- sphalerite (SZn), (110) facet, 7.6 Å thick: PBE+D3(BJ) surface energy 0.67 J/m2
- spinel Co₃S₄, P_S, with 12.5% phosphorus: GGA-PBEsol (remark: doubtful: the cells may differ in a second way, such as a distortion that only some of them made, so their differences needn't come from the stated change) density of states within about 0.4 eV of the Fermi level 0.620 states/eV per atom
- rock-salt RbF, K substituting for Rb, 1 in 16: GGA-PBE lattice constant a 5.725 Å, mean distance from the doped site to its 6 nearest neighbours 2.792 Å, change in volume per atom -0.933 %
- Au₃NbSe₄ (P4̄3m): GGA-PBE formation energy -0.36 eV/atom
- spinel Cr₂MnO₄: HSEsol calculated widest gap near the Fermi level 3.617 eV, calculated gap between filled and empty levels 3.617 eV, largest spin moment on one atom 4.474 μB [experiment: band gap 2.5 eV (single crystal, 10 K, optical conductivity onset from reflectivity)]
- PtSe₂, 2D slab: GGA-PBE electron affinity 4.35 eV
- BMgNaO₃ (C2/c), Ge_B, with 25% germanium: GGA-PBEsol net spin moment of the cell 1 μB, largest spin moment on one atom 0.147 μB
- rh-In₂O₃, (0001) facet, 4.9 Å thick: GGA-PBE surface energy 1.07 J/m2
- MoSi2-type AlAu₂, (001) facet, 4.4 Å thick: MACE-MPA-0 (machine-learned potential) surface energy 0.95 J/m2
- Al₄GeO₈ (C2/m), (001) facet, 15.1 Å thick: GGA-PBE (remark: doubtful: it includes the strain energy of another functional's geometry) surface energy 1.40 J/m2
- BiSb₇Te₁₂ (R3m), 2D slab, 2-layer stack: RPBE+D3 calculated smallest direct gap 0.461 eV
- O₉Pb₃Sn₂Zr (Cm): GGA-PBEsol volume 14.0 Å³/atom